DFT results

A neutral nitrogen vacancy (Vac_N) (site 3 of 5) in triclinic C2N5V2Zr5 (P1, #1) (supercell of 28 atoms) was studied in r²SCAN+rVV10 (remark: doubtful: the cells may differ in a second way, such as a distortion that only some of them made, so their differences needn't come from the stated change), where its density of states within about 0.4 eV of the Fermi level equals 0.359 states/eV per atom.

the orthorhombic Al6Ir5Rh(010) surface (Cmmm, #65) (6.3 Å thick) was studied in DFT (r2SCAN) (remark: doubtful), where its density of states within about 0.2 eV of the Fermi level equals 0.427 states/eV per atom.

Mercury at the cadmium position (Hg_Cd) in wurtzite CdS (P63mc, #186) (1 of 18 replaced) was studied in r²SCAN-L, where its computed widest gap near the Fermi level equals 1.312 eV and its computed gap between filled and empty levels equals 1.312 eV. As measured, undoped CdS (P63mc) has a band gap of 2.42 eV.

Within hybrid DFT (HSE06), orthorhombic Co3Ir3Mn3Pb2Si (Imm2, #44) is found to have a volume of 14.8 Å³/atom.